How well do first-principles methods describe K3CoN6O12 (Fm-3)?

### Lattice constant a
| source | value | notes |
|---|---|---|
| expt. | 10.47 Å | J2_1 or related cubic structure |
| r²SCAN | 10.43 Å | calculated |

### Density
| source | value | notes |
|---|---|---|
| expt. | 2.64 g/cm³ | - |
| r²SCAN+U | 2.64 g/cm³ | calculated |

### Volume
| source | value | notes |
|---|---|---|
| expt. | 13.01 Å³/atom | diffraction |
| r²SCAN+U | 12.95 Å³/atom | calculated |